[r2SCAN meta-GGA] tetragonal Ba2CrMn2O2P2 (P4/mmm, tetragonal): heat of formation = -1.7 eV atom⁻¹
[r2SCAN meta-GGA] RbMgNbO4 (Pna21): heat of formation = -2.8 eV atom⁻¹
[r2SCAN+U] monoclinic Mo2O8Tc (C2/m, monoclinic): mean atomic volume = 14 Å³ per atom
[r2SCAN meta-GGA] monoclinic Cu2F6Sr (C2/m, monoclinic): total magnetic moment per atom = 0.0 μB per atom
[r2SCAN+U] CuFeO2 (Pca21): maximum on-site magnetic moment = 3.67 μB, saturation magnetic polarisation Js = 0.00 T, energy of the lowest non-ferromagnetic order relative to the ferromagnetic state = -174 meV per magnetic atom; vs measured: CuFeO2 (delafosite, R-3m): ordered moment = 4.4 μB (for Fe); CuFeO2 (delafossite, rhombohedral, R-3m): saturation moment per atom = 1.25 μB (powder, in a saturating field, 8 K, pulsed-field magnetization)
[r2SCAN+rVV10] tetragonal AuCd2Rh3Y2(001) slab (P-4m2, tetragonal): E_vac − EF = 4.2 eV
[r2SCAN meta-GGA] rhombohedral CaPd6S6Se2Ti (R-3, rhombohedral): maximum on-site magnetic moment = 0.64 μB, saturation magnetic polarisation Js = 0.00 T, abs((N_↑ − N_↓)/(N_↑ + N_↓)) at EF = 0.00 %, energy of the lowest non-ferromagnetic order relative to the ferromagnetic state = -9 meV per magnetic atom
[r2SCAN meta-GGA] tetragonal Co2Cu3Se4 (P-42m, tetragonal): heat of formation = -0.2 eV atom⁻¹